When a 2D form of PbO (+3% in-plane uniaxial strain perpendicular to the shortest lattice vector, other dimensions fixed) is calculated with GGA-PBE, the average nearest-neighbor distance is 2.356 Å, the distance between the outermost atomic planes is 2.346 Å, the d_min(Pb–first shell) is 2.356 Å and the longest Pb–neighbour distance in the first coordination sphere is 2.376 Å. We ran GGA-PBE on Fe3PdN (space group Pm-3m, cubic) and found that its net magnetization is 1.6 μB per atom. We ran GFN1-xTB (tight binding) on Ge5Si11 (space group Pm, monoclinic) ((001)-plane biaxial strain: +0.5%) and found that its directionally averaged hole effective mass (harmonic mean) is 0.241 mₑ, its strain energy is 0.597 meV/atom and its average in-plane normal stress (+ tensile, − compressive) is 0.834 GPa. When Al2SbAs (space group P-4m2, tetragonal) is calculated with PBE+D3(BJ), the elastic stiffness c13 is 45.74 GPa, the elastic stiffness c33 is 93.58 GPa, the elastic stiffness c44 is 44.77 GPa, the Poisson's ratio ν_H in the Hill approximation is 0.261, the empirically estimated Vickers hardness is 5.302 GPa and the isotropic aggregate V_P is 5.206 km/s. We ran rigid-ion Morse (force field) on CoFe2O4 (space group Fd-3m) (+1% biaxial strain in the (001) plane) and found that its strain energy is 1.334 meV/atom and its average in-plane normal stress (+ tensile, − compressive) is 2.034 GPa. When RuPbS4 (space group Cmmm, orthorhombic) (at 2.5 gigapascals) is calculated with MACE-MPA-0 (machine-learned potential), the mean atomic volume is 22 Å^3/atom. When kesterite-type Cu2ZnSnS4 ((001)-plane biaxial strain: +1%) is calculated with CHGNet 0.3.0 (machine-learned potential), the strain energy is 0.635 meV/atom and the average in-plane normal stress (+ tensile, − compressive) is 0.432 GPa. We ran GGA-PBE on InGaSe3 (space group P63/mmc, hexagonal) and found that its lowest zone-center optical phonon frequency (negative if imaginary) is -117.5 cm-1. We ran r²SCAN on Si4Ge3C (space group P-43m, cubic) ((001)-plane biaxial strain: +3%) and found that its ρ_calc is 3.801 g/cm3, its average nearest-neighbor distance is 2.180 Å, its d_min(C–first shell) is 2.053 Å, its longest C–neighbour distance in the first coordination sphere is 2.053 Å and its relative change in the (001) interplanar spacing is -2.189 %. When Au3TaS2Te2 (space group Cmm2, orthorhombic) ((010)-plane biaxial strain: -0.8%) is calculated with r²SCAN, the calculated energy gap is 0.9 eV. When TiSi4C5 (space group R3m) (-2% biaxial strain in the (0001) plane) is calculated with GGA-PBE, the calculated minimum direct band gap is 1.376 eV. We ran GGA-PBEsol on SrSn3Te4 (space group Pm-3m, cubic) (remark: doubtful: the gap is so narrow that the bands may be crossed or inverted) and found that its calculated energy gap is 0.1 eV. When AuZnGa4 (space group Pmn21, orthorhombic) is calculated with GGA-PBEsol, the ΔH_f is -0.1 eV atom⁻¹. We ran GGA-PBEsol on Co3NiSi8 (space group C2/m, monoclinic) ((001)-plane biaxial strain: -0.5%) and found that its lattice parameter a is 12.42 Å, its b lattice parameter is 3.746 Å, its c is 6.546 Å, its ρ_calc is 5.094 g/cm3, its average nearest-neighbor distance is 2.290 Å and its d_min(Si–first shell) is 2.280 Å. When Ag3In4 (space group I4/mmm, tetragonal) ((001)-plane biaxial strain: -3%) is calculated with LDA, the mean atomic volume is 19 Å^3/atom. We ran GGA-PBEsol on fluorite-type LuH2 (space group Fm-3m, cubic) ((110)-plane biaxial strain: +1.5%) and found that its mean atomic volume is 10 Å^3/atom. As measured, unstrained LuH2 (Fm-3m) has a volume of 10.62 Å³/atom (diffraction). When Rb2Cs2PCl (space group R-3m, rhombohedral) is calculated with PET-OMat-S (machine-learned potential), the mean atomic volume is 49 Å^3/atom. When cubic ZrO2 is calculated with GW (G0W0@PBE), the calculated energy gap is 4.7 eV. Experiment gives ZrO2 (Fm-3m) a band gap of 5.8 eV (cubic fluorite, indirect). When C49 ZrSi2 ((001)-plane biaxial strain: +0.5%) is calculated with GGA-PBEsol, the longest Si–neighbour distance in the first coordination sphere is 2.967 Å and the relative change in the (001) interplanar spacing is -0.282 %. When SnSiO4 (space group Cmmm, orthorhombic) is calculated with PBE0@PBE, the calculated minimum direct band gap is 4.759 eV. When a 2D form of HfNI is calculated with rSCAN, the ionization energy is 5.3 eV. We ran rev-vdW-DF2 on SnWS4 (space group P2/m, monoclinic) and found that its near-Fermi-level density of states (DOS, window half-width ≈ 0.2 eV) is 0.272 states/eV per atom. We ran PET-MAD-S 1.6 (machine-learned potential) on wurtzite GaAs (space group P63mc) (on the lattice of AlAs) and found that its lowest zone-center optical phonon frequency (negative if imaginary) is 63.12 cm-1. We ran revTPSS on ZrTaSiGe (space group Pmmm, orthorhombic) (at 12 gigapascals) and found that its near-Fermi-level density of states (DOS, window half-width ≈ 0.2 eV) is 0.424 states/eV per atom. We ran optB88-vdW on Li2TiO3 (space group C2/c) (-0.8% biaxial strain in the (001) plane) and found that its electron effective mass is 1.03 mₑ. When InAlNSb (space group P3m1) (+1.5% shear strain between [11-20] and [1-100]) is calculated with GGA-PBEsol, the average nearest-neighbor distance is 2.153 Å, the d_min(N–first shell) is 1.863 Å and the longest N–neighbour distance in the first coordination sphere is 1.863 Å. We ran GGA-PBE on AsAlO3 (space group R3m, rhombohedral) and found that its calculated minimum direct band gap is 4.516 eV. When TlSe-type TlInTe2 (space group I4/mcm) (+2% biaxial strain in the (110) plane) is calculated with GGA-PBEsol, the calculated energy gap is 0.0 eV. As measured, unstrained TlInTe2 (I4/mcm) has a band gap of 0.86 eV (indirect). When VCo2Pb (space group Fm-3m, cubic) is calculated with GGA-PBE, the mean atomic volume is 14 Å^3/atom. When GeSi5N8 (space group I-4, tetragonal) (uniaxially strained by -0.75% along [110]) is calculated with LDA, the c is 6.544 Å, the ρ_calc is 3.976 g/cm3, the average nearest-neighbor distance is 1.739 Å, the d_min(Ge–first shell) is 1.820 Å, the longest Ge–neighbour distance in the first coordination sphere is 1.822 Å and the average lateral strain is 0.200 %. We ran PBE+D3(BJ) on WSeTe (space group P63mc, hexagonal) ((0001)-plane biaxial strain: -2.25%) and found that its lowest zone-center optical phonon frequency (negative if imaginary) is 28.73 cm-1 and its mean clamped-ion dielectric constant is 15.39. When Co3NiCu2 (space group Cm, monoclinic) is calculated with RPBE, the near-Fermi-level density of states (DOS, window half-width ≈ 0.2 eV) is 0.987 states/eV per atom, the spin polarisation in the vicinity of the Fermi level is -67.23 % and the maximum spin magnetic moment on a single atom is 1.689 Bohr magnetons.